DFT results

trigonal SrMg2Sb2(0001) deposited on tetragonal BaSe3(100) | r²SCAN+rVV10 | work of separation per unit area 0.871 J/m² | shortest film–substrate distance 2.53 angstrom | interface dipole (ID) -0.672 eV
trigonal Sb2Te(0001) deposited on CrB-type NiB(111) | r²SCAN+rVV10 | work of separation per unit area 1.04 J/m² | shortest film–substrate distance 2.30 angstrom | contact potential difference -1.13 eV
trigonal Sb2Te(0001) deposited on hexagonal close-packed Os(0001) | r²SCAN+rVV10 | work of separation per unit area 2.03 J/m² | shortest film–substrate distance 2.62 angstrom | contact potential difference -1.46 eV
Ga0.8125Al0.1875N/Al0.9375In0.0625N heterostructure, strained to In0.125Al0.875N (0001) | HSE06+SOC (remark: this method failed a lab check: barrier for holes) | valence band step from the second layer to the first layer 0.501 eV
TiW4 (space group C2/m) | r2SCAN meta-GGA | volume 16 A^3/atom
BaMg5Zn2 (space group Immm) | r2SCAN meta-GGA | volume 25 A^3/atom
Im-3m Li(110) on Pbam Ru5Si3(010) | r²SCAN+rVV10 | work of separation per unit area 2.51 J/m² | shortest film–substrate distance 2.45 angstrom | contact potential difference -1.27 eV
hexagonal CdSe(10-10) deposited on cubic InP(111)B | r²SCAN+rVV10 | work of separation per unit area 0.993 J/m² | shortest film–substrate distance 2.48 angstrom | interface dipole (ID) 0.816 eV
Co5Rh4 (space group I4/mmm) | r2SCAN meta-GGA | theoretical bandgap 0.0 eV
trigonal TiSe2(0001) deposited on cubic HfPdSn(110) | r²SCAN+rVV10 (remark: this method failed a lab check: work of separation) | work of separation per unit area 1.44 J/m²
Mo3Ti/amorphous ZrO2 interface | r²SCAN with HSE06 band edges (remark: a learned potential made the glass; doubtful) | EF − Ev at the interface 3.92 eV
tetragonal Bi2OS2(001) deposited on hexagonal SrP(10-10) | r²SCAN+rVV10 | work of separation per unit area 0.856 J/m² | shortest film–substrate distance 2.94 angstrom | interface dipole (ID) 1.40 eV
tetragonal TiAl(101) deposited on orthorhombic RuB2(001), coincidence cell 3 | r²SCAN+rVV10 | work of separation per unit area 4.73 J/m² | shortest film–substrate distance 2.36 angstrom | contact potential difference 0.821 eV
cubic TiN(100) deposited on orthorhombic SiS2(110) | r²SCAN+rVV10 (remark: this method failed a lab check: work of separation) | work of separation per unit area 0.345 J/m²
cubic LaCd(110) deposited on zinc-blende BN(110) | r²SCAN+rVV10 (remark: this method failed a lab check: work of separation) | work of separation per unit area 1.27 J/m²
NiSb2O6 (space group P42/mnm) | r2SCAN meta-GGA | heat of formation -1.5 eV per atom
TiRu (space group P-6m2), non-spin-polarized | r2SCAN meta-GGA | volume 15 A^3/atom [measured: TiRu (Pm-3m): volume 14.42 Å³/atom (diffraction)]
tetragonal Nb4N5(001) deposited on cubic PbSe(100) | r²SCAN+rVV10 | shortest film–substrate distance 2.61 angstrom | interface dipole (ID) -0.454 eV
Pmc21 AlGaN2(010) [wurtzite (10-10)] on Pmn21 Cu2CdSiS4(110) | r²SCAN+rVV10 | work of separation per unit area 0.854 J/m² | shortest film–substrate distance 1.95 angstrom | interface dipole (ID) -0.400 eV
cubic Na2S(110) covered by face-centered cubic Al(110), coincidence cell 3 | r²SCAN+rVV10 with HSE06 band edges (remark: this method failed a lab check: a barrier's change between two metals on one substrate) | Ec − EF at the interface 0.461 eV | EF − Ev at the interface 3.12 eV
Sn(100) on ZrO2(110) (polar orthorhombic hafnia structure) | r²SCAN+rVV10 with HSE06 band edges | Ec − EF at the interface 1.78 eV
cubic Si(111) deposited on hexagonal K3P(10-10) | r²SCAN+rVV10 with HSE06 band edges | valence band step from the substrate to the film 0.0323 eV | conduction band step from the substrate to the film 0.275 eV
Fm-3m Cu(100) on I-42d CaGeN2(001), fit 2 | r²SCAN+rVV10 with HSE06 band edges (remark: this method failed a lab check: a barrier's change between two metals on one substrate) | Ec − EF at the interface 2.68 eV | EF − Ev at the interface 1.33 eV
AlCa/amorphous Al2O3 interface | r²SCAN with HSE06 band edges (remark: a learned potential made the glass; doubtful) | EF − Ev at the interface 5.15 eV
orthorhombic CaZrO3(010) deposited on cubic GaP(110) | r²SCAN+rVV10 | work of separation per unit area 1.14 J/m² | shortest film–substrate distance 1.98 angstrom | interface dipole (ID) -1.79 eV
P-31m InSiTe3(0001) on P-3m1 CaZn2P2(0001) | r²SCAN+rVV10 | work of separation per unit area 0.500 J/m² | shortest film–substrate distance 2.88 angstrom | interface dipole (ID) -0.148 eV
Pm-3m TiRu(100) on Fd-3m Lu2Ti2O7(100) | r²SCAN+rVV10 (remark: this method failed a lab check: work of separation) | work of separation per unit area 2.09 J/m²
trigonal Ge2As2Te5(0001) deposited on cubic BaSnO3(100) | r²SCAN+rVV10 with HSE06 band edges | valence band step from the substrate to the film 1.61 eV | conduction band step from the substrate to the film -0.524 eV
B1 MgO(100) deposited on rhombohedral B6P(10-11) | r²SCAN+rVV10 with HSE06 band edges | valence band step from the substrate to the film 0.602 eV | conduction band step from the substrate to the film 4.09 eV
Nb6FeAl (space group Pm-3) | rev-vdW-DF2 | volume 17 A^3/atom
cubic SrSe(100) deposited on h-YInO3(10-10) | r²SCAN+rVV10 | work of separation per unit area 1.57 J/m² | shortest film–substrate distance 2.44 angstrom | interface dipole (ID) 0.128 eV
Ba2CuScO4 (space group P4/mmm) | TASK | theoretical Eg,dir^TASK − Eg,fund^TASK 0.06 eV